Simulation summary

| formula | symmetry | case | method | remark | result | measured |
|---|---|---|---|---|---|---|
| Ba3Mg2Cu2P4 | P-3m1 | - | HSE06 | - | theoretical lowest direct bandgap 1.404 eV | - |
| MgCdZn2S4 | Cm | +0.8% biaxial strain in the (001) plane | TM | - | theoretical lowest direct bandgap 2.058 eV | - |
| PtCl3I | C2/m | +2.4% biaxial strain in the (001) plane, other dimensions held | LC-ωPBE+SOC | - | theoretical lowest direct bandgap 6.133 eV | - |
| RbMgCuSe2 | Cmme | - | HSE06 | - | theoretical lowest direct bandgap 3.327 eV | - |
| Ca2AlBiO6 | I4/m | - | r2SCAN | - | theoretical lowest direct bandgap 2.005 eV | - |
| Ca2LiO2Br | R-3m | - | HSE06 | - | theoretical lowest direct bandgap 4.659 eV | - |
| Pb2GeSe2Te | P3m1 | - | HSE06 | - | theoretical lowest direct bandgap 0.991 eV | - |
| Ca2SiO4 | Fddd | - | HSE06 | - | theoretical lowest direct bandgap 6.212 eV; G_VRH 49.11 GPa; Young's modulus E in the Hill approximation 127.4 GPa; Poisson's ratio νH in the Hill approximation 0.297; longitudinal acoustic velocity (polycrystalline average) 7.409 km s⁻¹; isotropic aggregate VS 3.978 km s⁻¹ | Ca2SiO4 (phase not stated): Young's modulus = 140 GPa |
| ideal beta-cristobalite gallium orthophosphate | - | - | HSE06 | - | theoretical lowest direct bandgap 6.488 eV | GaPO4 (P3121): band gap = 7.1 eV |
| cubic Cs2NaAlF6 | Fm-3m | - | DD-r2SCANH | - | theoretical lowest direct bandgap 12.58 eV | - |
| MgPb2Sn2S5 | R3m | - | HSE06 | doubtful | theoretical lowest direct bandgap 0.579 eV | - |
| BaPdO3 | P63mc | -2.4% uniaxial strain along [11-20] | GW (G0W0@HSE06) | - | theoretical lowest direct bandgap 4.088 eV | - |
| Zn2CdHgS3Se | Amm2 | +2.25% biaxial strain in the (100) plane | HSE06 | - | theoretical lowest direct bandgap 1.323 eV; ΔE vs. the undeformed cell 8.207 meV atom⁻¹; average of the two in-plane principal stresses (tension taken as positive) 2.464 GPa | - |
| Al2BP2As | I-4m2 | +2% uniaxial strain along [100], other dimensions held | M08-SO | - | theoretical lowest direct bandgap 3.748 eV | - |
| dehydroxylated pyrophyllite (Al2Si4O11) | - | -1.5% uniaxial strain along [010] | LDA | - | theoretical lowest direct bandgap 4.241 eV | - |
| Hf2N2S | P-3m1 | at 4 GPa | MS2 | - | theoretical lowest direct bandgap 2.158 eV | - |
| Ba5Sb2OTe | P4/mmm | on the lattice of Ba5Sb2OSe | HSE06 | - | theoretical lowest direct bandgap 1.049 eV | - |
| Zn4SSe2Te | Pmm2 | - | r2SCAN+rVV10 | - | theoretical lowest direct bandgap 1.544 eV | - |
| ordered CaS0.2Te0.8 | I-4m2 | - | HSE06 | - | theoretical lowest direct bandgap 3.531 eV | - |
| MgCd2O3 | P-3m1 | +1.5% biaxial strain in the (0001) plane, other dimensions held | M08-HX | - | theoretical lowest direct bandgap 5.213 eV | - |
| Cd3Hg2Zn3S8 | P3m1 | -3% biaxial strain in the (0001) plane | r2SCAN0 | - | theoretical lowest direct bandgap 2.416 eV | - |
| CaPtH4 | Immm | - | r2SCAN | - | theoretical lowest direct bandgap 1.961 eV | - |
| HfPb2GeO8 | Cmm2 | - | HSEsol | - | theoretical lowest direct bandgap 1.691 eV | - |
| LuYO3 | P21/m | - | PBEsol | - | theoretical lowest direct bandgap 2.362 eV | - |